formula & space group & theory & ΔE$_{f}$ [eV/atom] & measured \\
\hline
KHgCrF$_{6}$ & P$\bar{3}$1c, #163 & r2SCAN+U & -2.6 & - \\
Ba$_{3}$Be$_{2}$[B$_{4}$O$_{9}$(OH)](BO$_{3}$) & Cm, #8 & r2SCAN & -2.8 & - \\
UHg$_{2}$ & P6/mmm, #191 & r2SCAN & -0.1 & formation enthalpy = -3.9 kcal/mol \\
Pd$_{5}$Au$_{4}$Bi & P4/mmm, #123 & r2SCAN & -0.1 & - \\
AgZnGa$_{4}$ & P2/c, #13 & r2SCAN & 0.1 & - \\
Sr$_{4}$SnAt$_{4}$ & C2/m, #12 & r2SCAN+rVV10 & -1.4 & - \\
C$_{14}$H$_{8}$O$_{2}$N$_{2}$Br$_{2}$ & P$\bar{1}$, #2 & r2SCAN+rVV10 & -0.1 & - \\
ordered K$_{0.5}$Na$_{0.5}$AlBr$_{4}$ & R$\bar{3}$, #148 & r2SCAN+rVV10 & -1.5 & - \\
La$_{3}$Ir$_{3}$Sb$_{4}$ & I$\bar{4}$3d, #220 & r2SCAN & -0.9 & - \\
Na2MoO4 & Fddd & r2SCAN & -2.2 & Na2MoO4 (Fd-3m): formation enthalpy = -1470 kJ/mol (solution calorimetry) \\
NaAgSn2Cl6 & R3 & r2SCAN+rVV10 & -1.3 & - \\
Cr$_{3}$Mn & P4/mmm, #123 & r2SCAN & 0.0 & - \\
Ni$_{2}$AuSn$_{2}$Sb$_{2}$ & R$\bar{3}$m, #166 & r2SCAN & -0.1 & - \\
Hf$_{2}$Cr$_{4}$Al$_{3}$C$_{3}$ & C2/c, #15 & r2SCAN & -0.4 & - \\
CaTi$_{2}$Ir$_{3}$ & P4/mmm, #123 & r2SCAN & -0.8 & - \\
VCo2Pt2 & Cmcm & r2SCAN & -0.3 & - \\
Mg$_{3}$AgBi & P2$_{1}$/m, #11 & r2SCAN & -0.1 & - \\
KAu$_{2}$F$_{7}$ & C2/c, #15 & r2SCAN & -1.6 & - \\
Ba$_{4}$CdRe$_{2}$O$_{12}$ & R3m, #160 & r2SCAN & -2.4 & - \\
MgTiNiPt & F$\bar{4}$3m, #216 & r2SCAN & -0.6 & - \\
ZrRh$_{4}$Sn$_{6}$ & I$\bar{4}$2m, #121 & r2SCAN & -0.5 & - \\
ScMg$_{2}$Al & Cmcm, #63 & r2SCAN & -0.2 & - \\
CsEuW$_{2}$O$_{8}$ & C2/c, #15 & r2SCAN & -2.6 & - \\
Ca$_{2}$La$_{4}$Ti$_{5}$O$_{18}$ & R$\bar{3}$m, #166 & r2SCAN & -3.5 & - \\
Ag$_{2}$PuBr$_{8}$ & C2/m, #12 & r2SCAN+rVV10 & -0.8 & - \\
CaZnOSe & Cmc21 & r2SCAN & -2.0 & - \\
Cs$_{2}$KF$_{3}$ & Immm, #71 & r2SCAN & -2.9 & - \\
YAgSn & P4/nmm & r2SCAN & -0.6 & - \\
Zr$_{2}$Fe$_{3}$Ga$_{4}$ & Fmmm, #69 & r2SCAN & -0.4 & - \\
Na$_{2}$NiPtO$_{4}$ & P2/m, #10 & r2SCAN+U & -1.4 & - \\
Sb3SeI7 & P3m1 & r2SCAN+rVV10 & -0.4 & - \\
LiAg$_{2}$CuCl$_{4}$ & Pmn2$_{1}$, #31 & r2SCAN & -1.0 & - \\